## Bi3Se3O (P63/m), (0001) slab, t_film = 6.0 Å
PBEsol results
DOS within ~0.2 eV of E_F: 0.693 states/eV per atom

## disilicon dinitride oxide (Cmc21), Nb-on-Si substitution, on 1 of 16 sublattice sites
HISS results
remark: doubtful
calculated maximum bandgap in the neighbourhood of the Fermi energy: 3.021 eV

## Ni2AgSn (Ama2), (100) slab, t_film = 6.6 Å
r2SCAN results
mean NN distance: 2.582 Å
film thickness t from the outermost nuclear positions: 5.014 Å
shortest interatomic contact: 2.458 Å

## WTiO4 (I-4m2), F-on-O substitution (next to 2 Ti and 1 W), doped with 12.5% fluorine
LDA results
DOS within ~0.4 eV of E_F: 0.208 states/eV per atom

## ScZrN2 (P4/mmm), (110) surface, 6.8 Å film
HLE17 results
DOS within ~0.2 eV of E_F: 0.226 states/eV per atom

## AgSnCl3 (R-3)
PET-MAD-S 1.6 (machine-learned potential) results
bulk modulus: 23 GPa

## AuGaTe3 (P-1), (010) slab, t_film = 12.8 Å
HSE06 results
electron affinity: 4.48 eV

## LaPtI (P-3m1), two-dimensional structure, 2L
mBEEF results
electron affinity: 4.20 eV

## LuVO4 (C2/c), La substituting for Lu, 1 in 4
vdW-DF-cx results
calculated maximum bandgap in the neighbourhood of the Fermi energy: 2.670 eV
calculated energy of the lowest unoccupied state relative to the highest occupied state: 2.670 eV
observed: undoped LuVO4 (I41/amd): band gap 3.76 eV (optical absorption)

## inverse perovskite Ba3PbO
r2SCAN results
a: 5.486 Å
observed: a = 5.489 Å (single crystal, 295 K, single-crystal X-ray diffraction)

## Pd2AuCu3 (P4/mmm), (110) slab, t_film = 8.6 Å
r2SCAN+rVV10 results
DOS within ~0.2 eV of E_F: 0.275 states/eV per atom

## Ca2Pd6Sb3 (P-62m), (10-10) slab, t_film = 6.6 Å
PBEsol results
E_surf: 0.90 J/m2

## Sr4AuGa (P4/mmm), (110) slab, t_film = 10.9 Å
r2SCAN results
remark: doubtful: it includes the strain energy of another functional's geometry
E_surf: 0.50 J/m2

## LaAlGe2, slab cut parallel to the (001) plane, slab thickness of about 7 Å, surface indexed in the ordered cell
HSE06 results
calculated electronic band gap: 0.00 eV

## Zr2AuAg (P4/mmm), (110) slab, t_film = 6.5 Å
HSEsol+SOC results
work function: 3.82 eV

## Au4Al (P213)
r2SCAN+SOC results
remark: doubtful: it includes the strain energy of another functional's geometry
formation enthalpy: -0.22 eV atom⁻¹

## InGa2AsSb2 (Pm), Si-on-As substitution (next to 4 Ga), on 1 of 4 sublattice sites
r2SCAN results
a: 7.525 Å
b lattice parameter: 4.269 Å
c-axis length: 10.66 Å
mean dopant-site bond length (CN = 4): 2.436 Å
volume change per atom: -0.794 %

## RbScTe2 (P63/mmc), (11-20) slab, t_film = 4.3 Å
MACE-MPA-0+D3(BJ) (machine-learned potential) results
E_surf: 0.42 J/m2

## YZnSn (P63/mmc), Lu-on-Y substitution (next to 6 Zn), on 1 of 12 sublattice sites
SevenNet-0 (machine-learned potential) results
substitution energy: 0.35 eV

## CuCd2GaS4 (Cm), Sn substituting for Ga, 1 in 4
PBEsol results
substitution energy: 1.13 eV

## CsCNSe (Pnma), (010) slab, t_film = 6.3 Å
EV93 results
calculated electronic band gap: 3.47 eV

## chromium diarsenide (C2/m)
v2-sregTM results
DOS within ~0.2 eV of E_F: 0.420 states/eV per atom

## SrLa7 (Immm), (100) slab, t_film = 7.4 Å
HSE06 results
remark: doubtful: it includes the strain energy of another functional's geometry
E_surf: 0.72 J/m2

## ZrSnS4 (Imma), (110) surface, 5.1 Å film
PBEsol results
E_surf: 0.41 J/m2